First-principles data

Compound & Space group & observed & Method & Length of lattice vector a [Å] & Lattice parameter c [Å] \\
\hline
Tl2O & R-3m & a = 3.516, c = 37.84 Å (diffraction) & HSE06+D3 & 3.474 & 37.465 \\
Sn$_5$Ba & P6/mmm & a = 5.368, c = 7.097 Å (hexagonal, AlB2-derived variant, 300 K, powder x-ray diffraction with Si internal standard) & rVV10 & 5.485 & 7.242 \\